Ir3VCa2 (P6_3/mmc), neutral missing vanadium atom, 36-atom cell / r2SCAN+SOC / mean density of states in a window of roughly ±0.4 eV centred on EF: 0.723 states/eV per atom
Nb2ScO6(0 0 1) (P2_1/c), 8.5 Å film / r²SCAN / γ_surf: 0.98 J/m2
SnGeC5Si (I-4) / HSE06 / heat of formation: 0.70 eV/atom
SnTi2 (P6_3/mmc), Lu incorporated on the Sn sublattice, 1 in 12 / r²SCAN / energy of substitution: 2.32 eV
Fe3Sr2O3S2 (Pbam), Cl incorporated on the S sublattice, 1 in 8 / r²SCAN / energy of substitution: -0.13 eV
HfBaAs2 (P6_3/mmc) / HSE06 / mean density of states in a window of roughly ±0.4 eV centred on EF: 0.099 states/eV per atom
Al2Pd (Fm-3m), Ca incorporated on the Pd sublattice, 12.5% Ca / WC / mean density of states in a window of roughly ±0.4 eV centred on EF: 0.341 states/eV per atom
MnP-type WP (Pnma), (010) surface, 9.7 Å film / r²SCAN / mean density of states in a window of roughly ±0.2 eV centred on EF: 0.514 states/eV per atom
Cu5Ag(1 1 0) (P4/mmm), 3.7 Å film / HSE06 (remark: doubtful: it includes the strain energy of another functional's geometry) / γ_surf: 1.24 J/m2
VMgN2(11-20) (R-3m), 4.3 Å film / r2SCAN+D3(BJ)-ATM / ionisation energy: 3.83 eV
AgTlI2 (I4/mcm), neutral I interstitial, 32-atom cell / HSE06 / calculated width of the largest electronic gap close to EF: 1.123 eV / calculated energy separation between the highest filled and lowest empty states: 1.123 eV / net μ_spin per cell: 1 Bohr magnetons / maximum local spin moment: 0.333 Bohr magnetons
Cd2Zn4SeTe5 (P3m1), neutral Te interstitial, 36-atom cell, from the pure elements / PBEsol / E_form: 1.85 eV
MnHfO4 (P2/c) / r²SCAN (remark: not the ground state) / me*: 1.19 m₀
In3NiPt2La3 (P31m) / PBEsol / mean density of states in a window of roughly ±0.4 eV centred on EF: 0.666 states/eV per atom
Co4Ir2TaTi (Pmm2), neutral missing Co atom (site 1 of 4), 32-atom cell / PBEsol / mean density of states in a window of roughly ±0.4 eV centred on EF: 1.081 states/eV per atom
Rh2CaSi2(1 0 0) (I4/mmm), 8.1 Å film / rVV10 / γ_surf: 1.72 J/m2
CuAgScY (F-43m) / PBEsol / Hill-averaged Poisson ratio: 0.340 / longitudinal wave speed cL in a polycrystal: 4.438 km/s / vt (polycrystal): 2.187 km/s / θD^el: 269.9 K
Sn6PtFeSr2 (Amm2) / LDA (remark: doubtful: it includes the strain energy of another functional's geometry) / mixing enthalpy with respect to I4mm SrFeSn3 and I4mm SrPtSn3: -8.484 meV per atom
Ge3Si3N8 (Cc), neutral missing N atom (site 6 of 8), 28-atom cell / r²SCAN / net μ_spin per cell: 1 Bohr magnetons / maximum local spin moment: 0.079 Bohr magnetons
W8Nb2Ta(1 1 0) (C2/m), 9.3 Å film / HSEsol / mean density of states in a window of roughly ±0.2 eV centred on EF: 0.616 states/eV per atom
Al2BaTe4(1 0 0) (P4/nbm), 12.7 Å film / HISS / calculated band gap: 2.92 eV
In2Al2IrBa (Pmc2_1) / r2SCAN+SOC / mean density of states in a window of roughly ±0.4 eV centred on EF: 0.287 states/eV per atom
Cu4Ti (I4/m) / GAM (remark: doubtful: it includes the strain energy of another functional's geometry) / heat of formation: 0.05 eV/atom; vs expt.: Cu4Ti (Pnma): formation enthalpy -27.65 kJ/mol (calorimetry)
Nb2SrBa3O9 (P-3m1), Sn incorporated on the Nb sublattice, 1 in 4 / r²SCAN / energy of substitution: 6.52 eV
NbPd8 (I4/mmm), (100) surface, 12.4 Å film / HSE06 / mean density of states in a window of roughly ±0.2 eV centred on EF: 0.454 states/eV per atom
Ag2AlTe3 (Cc), (010) surface, 19.9 Å film / LDA (remark: doubtful: it includes the strain energy of another functional's geometry) / γ_surf: 0.47 J/m2
SrMgPtGa2 (Imm2) / PBEsol / lowest zone-center optical phonon frequency (negative if imaginary): 74.13 1/cm
NiCoGe4 (Fmmm), neutral missing Ni atom, 24-atom cell / PBEsol / mean density of states in a window of roughly ±0.4 eV centred on EF: 0.417 states/eV per atom
ZnAg5Sb (P4/mmm), In incorporated on the Zn sublattice, 12.5% In / PBEsol / cell length a: 4.047 angstrom / c: 8.007 angstrom / mean dopant-site bond length (CN = 12): 2.896 angstrom / volumetric strain based on volume per atom: 0.774 %
PtBa2Si (R3m), neutral Pt-on-Si antisite defect, 28-atom cell / PBEsol / mean density of states in a window of roughly ±0.4 eV centred on EF: 0.811 states/eV per atom
Be2MgS3(0 1 0) (Cc), 5.5 Å film / evGW0@PBEsol / calculated direct band gap: 5.487 eV
WNb2S4Se2, 2D sheet / HSEsol / mean density of states in a window of roughly ±0.4 eV centred on EF: 0.511 states/eV per atom